DFT results

- Pd2Cu3In3 in P-62m: r2SCAN volume 16.7 Å³ per atom
- TmMn2Sn2 in I4/mmm: PBEsol volume 20.0 Å³ per atom
- ordered GeSe0.5Te0.5 in Cm, -1.5% biaxial strain in the (001) plane: SevenNet-0 (machine-learned potential) volume 26.3 Å³ per atom
- LaAgPb in P63mc: r2SCAN volume 27.6 Å³ per atom
- PtCu in Pmmn: r2SCAN volume 13.8 Å³ per atom
- C3H6O in P21/c, at 1.5 GPa: rVV10 volume 7.4 Å³ per atom [lab value: C3H6O (P21/c) at ambient pressure: volume = 8.91 Å³/atom (100 K, diffraction)]
- ZnAc2O4 in I4/mmm, +0.5% biaxial strain in the (001) plane: PBEsol volume 14.7 Å³ per atom
- Co8Ru in I4/mmm: r2SCAN+rVV10 volume 11.2 Å³ per atom
- Y2GaAl4Si in Amm2, -0.75% biaxial strain in the (001) plane: PBEsol volume 18.5 Å³ per atom
- Ta2VPd12 in I4/m: PBEsol volume 14.7 Å³ per atom
- In3Al2BP6 in P3m1: OFR2 volume 21.5 Å³ per atom
- ZrTiSe2Te2 in P3m1, at 1.5 GPa: r2SCAN+rVV10 volume 25.6 Å³ per atom